First-principles data

compound & symmetry & system & measured & functional & remark & average volume per atom [Å3/atom] \\
\hline
NbPt2Ni & I4/mmm, No. 139 & - & - & GGA-PBEsol & - & 14.3 \\
ScNiNS & P4/mmm, No. 123 & - & - & DFT-LDA & - & 12.2 \\
IrNiCu3Al5 & P4mm, No. 99 & - & - & r2SCAN+rVV10 & - & 12.7 \\
ordered Hf0.5Zr0.5O2 & I41/a, No. 88 & - & - & MACE-MPA-0+D3(BJ) (machine-learned potential) & - & 11.3 \\
Ba2TiSnO6 & P4/mmm, No. 123 & - & - & rigid-ion Morse (force field) & - & 13.4 \\
ordered Y3Sc0.5In0.5N4 & C2/m, No. 12 & -1% (001) biaxial strain & - & SevenNet-0 (machine-learned potential) & - & 14.1 \\
Sc2HfZr2Co2 & P1, No. 1 & [100] axis strained uniaxially by -1% & - & GGA-PBEsol & - & 18.7 \\
NbWGe2Si2 & C2/m, No. 12 & external pressure of 2.5 GPa & - & GGA-PBEsol & - & 14.5 \\
ordered Ba0.25Sr0.25Ca0.5Te2 & P422, No. 89 & - & - & r²SCAN & - & 34.5 \\
AuBiO2 & P63/mmc & - & - & LDA+U & - & 17.8 \\
C11H24Cl6Ga2Te2 & P-1, No. 2 & - & - & r2SCAN+D3(BJ) & doubtful: the cell isn't fully relaxed & 12.9 \\
TiC & P63/mmc, No. 194 & external pressure of 8 GPa & TiC (Fm-3m) at ambient pressure: volume 10.13 Å³/atom (diffraction) & GGA-PBEsol & - & 10.2 \\